Calculated properties

At the PBE0@PBE level, Zn3SSe2 in I-4m2 (-3% uniaxial strain along [001]) shows a computed VBM–CBM gap of 3.30 eV. At the PET-OMAD-S (machine-learned potential) level, Ge3N4 in P31c (-0.8% biaxial strain in the (0001) plane) shows an atomic volume of 12.3 Å³ per atom. According to PET-OMat-S (machine-learned potential), ordered InGa₀.₅Al₀.₅O₃ in P6̄m2 ((0001) plane strained biaxially by -2.25%) has a ΔE vs. the undeformed cell of 11.86 meV atom⁻¹ and a half-trace of the in-plane stress tensor (compression negative) of -7.548 GPa. According to PBE0@PBE, GaN (gallium nitride) ((112̄0) plane strained biaxially by +2.4%) has a computed VBM–CBM gap of 3.10 eV. Measurements on unstrained GaN (hexagonal, P63mc) find a band gap of 3.4 eV. At the DFT-PBEsol level, a freestanding sheet of Bi₂S₃ (bismuth sulfide) (at the lattice parameters of Bi₂Se₃) shows an average nearest-neighbor distance ⟨d_NN⟩ of 2.789 Å, a vertical height h between the lowest and highest atoms of 6.360 Å and an avg. 1NN shell distance (S site) of 2.860 Å. At the DFT (LDA) level, wurtzite MgTe ((0001) plane strained biaxially by +2.4%) shows an atomic volume of 34.0 Å³ per atom. In the lab, unstrained MgTe (P63mc) shows a volume of 32.42 Å³/atom (diffraction). At the DFT-PBEsol level, tetragonal BaTiO₃ ((001) plane strained biaxially by +1.5%) shows a lattice strain perpendicular to the (001) planes of -1.638 %. According to DFT-PBE, ordered SnS₀.₂₅Se₀.₃₇₅Te₀.₃₇₅ in Pmm2 ((010) plane strained biaxially by -2%) has a ΔE vs. the undeformed cell of 5.193 meV atom⁻¹ and a half-trace of the in-plane stress tensor (compression negative) of -1.447 GPa.